First-principles data

LuLiO2 [I4_1/amd] (compare: structure) was studied in PBE, where its volume in PBE equals 12.20 Å³ per atom and its formation energy in PBE equals -2.910 eV per atom.
In the lab, Na2S (Fm-3m) shows a volume of 23.39 Å³/atom (diffraction). In the lab, Na2S (cubic, Fm-3m) shows a formation enthalpy of -372 kJ/mol (298 K). Within PBE, Na2S [P-62m] (compare: structure) is found to have a volume in PBE of 21.53 Å³ per atom and a formation energy in PBE of -1.038 eV per atom.
Within PBE, Ba2FeC6N6 [P-3] (compare: mixture) is found to have a volume in PBE of 19.72 Å³ per atom and a formation energy in PBE of -0.351 eV per atom.